DFT results

[PBEsol] ZrS2, sheet, +3% biaxial strain in its plane: calculated electronic band gap = 0.85 eV
[rSCAN] Li₃FeN₂ (Ibam): net magnetization = 0.38 Bohr magnetons per atom
[PET-MAD-S 1.6 (machine-learned potential)] w-BN (remark: doubtful: it includes the strain energy of another functional's geometry): formation energy = -1.34 eV atom⁻¹ [experimental value: formation enthalpy = -1.36 eV/atom (w-BN (wurtzitic), 298 K, derived from measured w-BN to h-BN transformation enthalpy, differential scanning calorimetry)]
[GFN1-xTB (tight binding)] Sn₃Si (P3m1) (remark: without LO-TO splitting): highest Γ-point phonon frequency = 336 cm^-1
[rSCAN] IrSi₂ (Fm3̄m), under uniaxial strain of +2.4% in the [001] direction: electronic density of states near the Fermi level (within about 0.2 eV) = 0.320 states/eV per atom, ⟨vF⟩ = 8.474 10⁵ m/s
[r2SCAN] Zr2TiPtSi4 (Pm), -3% biaxial strain in the (001) plane, other dimensions held: mean NN distance = 2.448 angstrom, minimum first-shell coordination distance d_min of Ti = 2.604 angstrom, maximum first-shell bond length around titanium = 3.190 angstrom
[PBEsol] cubic PbTiO₃ (Pm3̄m), starting from the Pm-3m structure: volume per atom = 12.1 A^3/atom [experimental value: PbTiO3 (P4mm): volume = 12.68 Å³/atom (298 K, diffraction)]
[PBEsol] VMo₃SeTe₇, atomically thin sheet (remark: doubtful: it includes the strain energy of another functional's geometry): formation energy = -0.27 eV atom⁻¹
[LDA] Li₂FeO₃ (Cmc2₁): calculated Eg^dir = 0.184 eV
[PBE] CaPbTi₂O₅Se (Amm2): D_calc = 5.227 g/cm³, mean NN distance = 2.041 angstrom, cell parameter a = 3.622 angstrom, b = 8.966 angstrom, lattice constant c = 9.821 angstrom, average Se-site bond length (2 nearest neighbors) = 2.663 angstrom
[PBE] In₃B₃N₅As (Cm) (remark: doubtful: it includes the strain energy of another functional's geometry): formation energy = 0.18 eV atom⁻¹
[CHGNet 0.3.0 (machine-learned potential)] fluorite-type HgF₂: highest Γ-point phonon frequency of the simulation cell = 259.3 cm^-1